compound; space group; system; theory; remark; result; expt.
W3NbS8; P-6m2, #187; -; GFN1-xTB (tight binding); -; "density of states within about 0.4 eV of the Fermi level 0.257 states/eV per atom; shear modulus (Hill average) 27.77 GPa; Young's modulus (Hill average) 72.23 GPa; elastic constant C11 179.9 GPa; elastic constant C12 40.67 GPa; elastic constant C13 14.77 GPa"; -
normal spinel Mg2TiO4; Fd-3m; -; MS2; doubtful; electron effective mass 2.76 m_e; -
TiZrHfPb3O9; P3m1, #156; -1% (0001) biaxial strain; GGA-PBEsol; -; volume 13.4 Å³/atom; -
Sc2YN3; P-3m1; +1% biaxial strain in the (0001) plane; PET-OMat-S (machine-learned potential); -; volume 12.8 Å³/atom; -
NbTe2; -; sheet; r²SCAN; -; work function 5.13 eV; -
ZnNiC2O6; R-3; -; GGA-PBE; doubtful; electron effective mass 5.44 m_e; -
Nb3AsP2; Fdd2, #43; -; GGA-PBEsol; without LO-TO splitting; highest zone-center phonon 400 cm-1; -
Mo2Zr2C3Si; P63mc, #186; uniaxial [0001] strain of -1%; GGA-PBEsol; -; volume 12.5 Å³/atom; -
Sn2Cu3Au3; Pmm2, #25; -; GGA-PBE; -; density of states within about 0.2 eV of the Fermi level 0.262 states/eV per atom; -
MgBi2TiO6; R-3; -; revPBE; -; volume 13.1 Å³/atom; -
SiO2; C2/c, #15; uniaxial [010] strain of -4.5%; GGA-PBEsol; doubtful; lattice constant c 8.707 Å; -
Li2GeS3; Cmc21, #36; -; r²SCAN; -; electron effective mass 0.73 m_e; -
ReO3-type WO3; -; +0.8% (001) biaxial strain; PET-OMat-S (machine-learned potential); -; volume 14.6 Å³/atom; unstrained WO3 (P21/c): volume = 13.24 Å³/atom (diffraction)
Mg2GeSiN4; Pc, #7; uniaxial [100] strain of +2%; rSCAN; -; hole mass (harmonic mean over directions) 1.624 m_e; -
ZnHgTe2; P3m1, #156; -; Stillinger-Weber (force field); -; volume 30.9 Å³/atom; -
CuRb2SbCl6; P-3m1, #164; under 4.5 GPa; MACE-MPA-0 (machine-learned potential); -; volume 24.7 Å³/atom; -